Formula; Symmetry; Case; Functional; Remark; Result; measured
tetragonal tungsten molybdenum oxide WMoO6; P4cc, #103; -0.75% (001) biaxial strain; r2SCAN; doubtful; directional harmonic mean hole mass ⟨1/mh*⟩⁻¹ 1.371 m_0; -
orthorhombic lithium carbide LiC; Immm, #71; -; PBE; -; directional harmonic mean hole mass ⟨1/mh*⟩⁻¹ 1.857 m_0; -
kyanite (Al2SiO5); -; ε_[001] = +3%, uniaxial; PET-MAD-S 1.6 (machine-learned potential); -; "strain energy 7.496 meV per atom; uniaxial normal stress (compression negative) 8.738 GPa"; -
orthorhombic AlGaPAs; Pmc21, #26; -; PBEsol; -; V/N 21.5 Å3/atom; -
monoclinic silver aluminum selenide; Pm, #6; -; r2SCAN; -; calculated VBM–CBM gap 0.00 eV; AgAlSe2 (I-42d): band gap 2.55 eV
orthorhombic Rh-Cu-Al compound RhCuAl; Imma, #74; under an applied pressure of 12 GPa; PBEsol; -; mean density of states in a window of roughly ±0.2 eV centred on EF 0.438 states/eV per atom; -
zinc blende boron phosphide; F-43m, #216; -; PW91; -; V/N 11.8 Å3/atom; volume 11.77 Å³/atom (diffraction)
orthorhombic Hg4Se3Te; Pmm2, #25; -; PET-MAD-S 1.6 (machine-learned potential); -; incompressibility 43 GPa; -
O1-nickel dioxide; -; -0.75% (0001) biaxial strain; PBE+D3(BJ); -; softest optical mode frequency at q = 0 (negative if unstable) 485.5 1/cm; -
tetragonal barium strontium titanium oxide Ba2SrTi3O9; P4/mmm, #123; ε_[100] = -4.5%, uniaxial; r2SCAN; -; calculated VBM–CBM gap 2.13 eV; -
hexagonal lanthanum platinum boride LaPt2B; P6222, #180; +3% (0001) biaxial strain; PBE; -; V/N 18.2 Å3/atom; unstrained LaPt2B (P6222): volume 17.38 Å³/atom (diffraction)
monoclinic AlInGa6P2As6; Cm, #8; +0.75% [100]/[010] shear strain; HSE06@PBE; -; calculated lowest direct bandgap 1.471 eV; -
alpha-germanium telluride; -; -0.75% (0001) biaxial strain; PBEsol; without LO-TO splitting; highest-frequency Γ mode without LO–TO splitting 127 1/cm; unstrained GeTe (rhombohedral, R3m): highest zone-centre phonon 122 cm⁻¹ (A1 mode, Raman)
orthorhombic W-Mo compound W5Mo2; Fmmm, #69; ε_[010] = +3.6%, uniaxial; rev-vdW-DF2; -; mean density of states in a window of roughly ±0.2 eV centred on EF 0.551 states/eV per atom; -
cubic SrCaScTcO6; F-43m, #216; -; MACE-MPA-0 (machine-learned potential); -; softest optical mode frequency at q = 0 (negative if unstable) -178.7 1/cm; -
tetragonal strontium zirconium titanium oxide Sr2ZrTiO6; P4/mmm, #123; -; HSE06; -; calculated VBM–CBM gap 3.87 eV; -